Benchmark for Li3SH (Pm-3m)

Lattice constant a. In the lab it is 3.852 Å (cubic antiperovskite, 300 K, synchrotron powder XRD). Calculations give 3.765 Å with GGA-PBEsol.